Computed values

formula; space group; system; expt.; functional; remark; result
cubic lanthanum aluminate; -; under uniaxial strain of -3% in the [110] direction; unstrained LaAlO3 (Pm-3m): volume = 11.08 Å³/atom (diffraction); PBE+D3; -; cell volume per atom 10.7 Å^3/atom
BaMg14Ga; Amm2; +1% biaxial strain in the (010) plane, other dimensions held; -; LDA; -; "near-Fermi-level density of states (DOS, window half-width ≈ 0.4 eV) 0.485 states/eV per atom; strain energy 1.136 meV/atom; average in-plane stress (tensile positive) 0.709 GPa"
B5N2As3; Imm2; at 8 GPa; -; PBE; -; cell volume per atom 9.9 Å^3/atom
ordered GaP0.5As0.5; P3m1; -; -; PBEsol; without LO-TO splitting; maximum zone-center phonon frequency (no LO-TO splitting) 350 cm^-1
WTa3S2Se6; P3m1; -; -; rVV10; -; cell volume per atom 21.8 Å^3/atom
W2Ta2Ge3Si5; Pm; -; -; r2SCAN; -; near-Fermi-level density of states (DOS, window half-width ≈ 0.4 eV) 0.237 states/eV per atom
GeSi2N4; Imma; +1.6% biaxial strain in the (001) plane; -; GFN1-xTB (tight binding); -; cell volume per atom 9.6 Å^3/atom
Ag5CuSn2; Pmm2; +1.5% uniaxial strain along [100]; -; PBE+D3(BJ); -; near-Fermi-level density of states (DOS, window half-width ≈ 0.2 eV) 0.287 states/eV per atom
4H-SiC; P63mc; -1% biaxial strain in the (11-20) plane; unstrained SiC (4H, P63mc): hole mass = 1 m_e (300 K); PBE; -; "harmonic mean of the directional hole effective masses 0.628 mₑ; strain energy 3.646 meV/atom; average in-plane stress (tensile positive) -5.469 GPa"
PdZn; Pm-3m; in the AuZn lattice; -; PBEsol; -; "mean nearest-neighbour (NN) spacing 2.705 Å; average distance from the Pd site to its 8 nearest neighbors 2.705 Å"
AlInGa2O6; R3; -; -; MACE-MPA-0 (machine-learned potential); -; "C44 73.66 GPa; VRH Poisson's ratio 0.300; isotropic aggregate VP 7.002 km/s; transverse wave speed cT in a polycrystalline solid 3.745 km/s; θD^el 571.5 K"
SrAgSF; P4/nmm; under uniaxial strain of -2.4% in the [001] direction; -; PBEsol; doubtful; εs 17.8